Q: What does SOGGA11 give for MnNi2Zn [R-3m] (remark: not the ground state; doubtful: it includes the strain energy of another functional's geometry)?
A: The formation energy from the elements is -0.09 eV per atom.

Task: estimate the r2SCAN result for anhydrous copper nitroprusside (FeCuC5N6O) (+0.8% biaxial strain in the (110) plane).
Answer: total magnetic moment per atom 0.07 Bohr magnetons per atom

Task: estimate the PBEsol+DMFT result for Ta2RhPt [Cmmm].
Answer: highest long-lived on-site d-electron moment in the paramagnetic (PM) phase 0.045 Bohr magnetons, largest instantaneous d-shell magnetic moment 1.250 Bohr magnetons and mass enhancement factor 1.017

Q: What does MEAM (force field) give for Fe3Ni7 [C2/m]?
A: The volume per atom is 11.3 Å³ per atom.

Q: What does PET-OMat-S (machine-learned potential) give for Lu4ScAl5 [P4/mmm]?
A: The C44 is 76.41 GPa and the ν_VRH is 0.303.

Q: What does MS1 give for Cr3Ru [Cmcm] (remark: doubtful)?
A: The theoretical E_gap is 0.00 eV.
When Cr3Ru (Cr3Si type, Pm-3n) is measured, the band gap is 0 eV (a metal, no gap).

Q: What does HSE06+D3(BJ) give for C6H16ClIN2Zn [C2/c] (at 3 GPa)?
A: The theoretical E_gap is 6.08 eV.

Q: What does HSEsol give for HfTi7O16 [P1] (+2% uniaxial strain along [001])?
A: The theoretical min. direct gap is 3.881 eV.

Task: estimate the MS-PBEl result for Pd2PtNi3 [R-3m] (on the lattice of Co2PtNi3).
Answer: total magnetic moment per atom 0.54 Bohr magnetons per atom

Q: What does HSE06 give for TiGeO4 [I-4]?
A: The C33 is 47.00 GPa, the C44 is 8.63 GPa, the ν_VRH is 0.117, the longitudinal wave velocity of the polycrystalline aggregate is 3.655 km s⁻¹ and the Debye temperature derived from elastic moduli is 282.6 K.

Q: What does LDA give for RbKNaSb [P-6m2]?
A: The electron effective mass is 0.12 m_e.

Task: estimate the HSE06+D3 result for C28H10F8Te4 [P2_1/c].
Answer: theoretical min. direct gap 2.038 eV and orientationally averaged effective hole mass (harmonic average) 1.860 m_e

Q: What does r2SCAN give for TiAuAl [P63/mmc] (-0.75% biaxial strain in the (10-10) plane)?
A: The electronic DOS in a window of about ±0.2 eV centered on the Fermi energy is 0.850 states/eV per atom, the energy difference ΔE with respect to the unstrained lattice is 1.311 meV/atom and the half-trace of the in-plane stress tensor (compression negative) is -1.842 GPa.

Task: estimate the r2SCAN result for InGa4Al2Sb7 [R3m] (-4.5% biaxial strain in the (0001) plane).
Answer: unit-cell parameter a 4.194 angstrom, unit cell dimension c 77.08 angstrom, crystallographic density Dx 5.515 g/cc, mean nearest-neighbour distance 2.615 angstrom, shortest In–neighbor distance in the first coordination shell 2.712 angstrom and maximum first-shell In–neighbour separation r_max 2.807 angstrom

Q: What does r2SCAN give for Ge3SeTe2 [I4/mmm]?
A: The formation energy from the elements is -0.02 eV per atom.

Task: estimate the PET-OMat-S (machine-learned potential) result for NbCo2 [P6_3/mmc] (+1.6% biaxial strain in the (0001) plane).
Answer: energy difference ΔE with respect to the unstrained lattice 7.676 meV/atom and half-trace of the in-plane stress tensor (compression negative) 5.810 GPa

Q: What does HSE06 give for KLiCd3O4 [Cm] (on the lattice of KLiZn3O4)?
A: The theoretical min. direct gap is 2.180 eV.

Task: estimate the r2SCAN result for BeSnPAs [Cc].
Answer: formation energy from the elements -0.28 eV per atom

Task: estimate the PBEsol result for RaCaScPO6 [F-43m].
Answer: bulk modulus 178 GPa

Q: What does HSE06 give for Al3Ga3S6TeSe2 [Cm] (+3% biaxial strain in the (001) plane)?
A: The unit-cell parameter a is 13.31 angstrom, the b-axis lattice constant is 11.48 angstrom, the unit cell dimension c is 5.358 angstrom, the crystallographic density Dx is 3.436 g/cc, the mean nearest-neighbour distance is 2.332 angstrom and the shortest Te–neighbor distance in the first coordination shell is 2.527 angstrom.

Task: estimate the vdW-DF-cx result for CuAgSi4P6 [Cm] (remark: doubtful: it includes the strain energy of another functional's geometry).
Answer: formation energy from the elements -0.15 eV per atom

Q: What does GFN1-xTB (tight binding) give for InB3N4 [Amm2] (remark: doubtful: it relaxed to a cell whose proportions differ from the given one's by over 8%)?
A: The bulk modulus is 91 GPa.

Q: What does PBEsol give for Ga2Al2BAs5 [R3m]?
A: The formation energy from the elements is -0.17 eV per atom.

Q: What does r2SCAN give for InSc3O6 [Cm] (on the lattice of InGa3O6)?
A: The mean nearest-neighbour distance is 2.019 angstrom and the avg. 1NN shell distance (Sc site) is 2.078 angstrom.

Q: What does SevenNet-l3i5+D3(BJ) (machine-learned potential) give for Sr2AlNbO6 [P4/mmm]?
A: The lowest optical-branch frequency at the BZ center (negative for an imaginary mode) is 30.53 cm-1.

Task: estimate the HSE06 result for CuSbN2 [I-42d].
Answer: volume per atom 13.4 Å³ per atom

Task: estimate the HSE06 result for Be3Zn4S5Se2 [R3m].
Answer: theoretical E_gap 3.80 eV

Q: What does PBEsol give for TaCo4Cu [F-43m] (+4.5% biaxial strain in the (001) plane)?
A: The total magnetic moment per atom is 0.52 Bohr magnetons per atom.

Task: estimate the r2SCAN result for In3Al5PAs7 [R3m].
Answer: orientationally averaged effective hole mass (harmonic average) 0.251 m_e

Task: estimate the HSE12s result for γ′-Ni3Al [Pm-3m] (+1.6% uniaxial strain along [111]).
Answer: electronic DOS in a window of about ±0.2 eV centered on the Fermi energy 0.220 states/eV per atom, near-EF spin polarization 9.83 % and maximum atom-resolved spin moment 0.877 Bohr magnetons
Experiment gives unstrained Ni3Al (cubic Cu3Au type (L1_2), Pm-3m) an ordered moment of 0.075 μB (for Ni, magnetisation).

Q: What does LDA give for Y3TiN [Pm-3m]?
A: The theoretical E_gap is 0.00 eV.

Q: What does PET-MAD-S 1.6 (machine-learned potential) give for Al5GaN5As [P1] (+1.2% biaxial strain in the (001) plane)?
A: The energy difference ΔE with respect to the unstrained lattice is 3.323 meV/atom and the half-trace of the in-plane stress tensor (compression negative) is 3.631 GPa.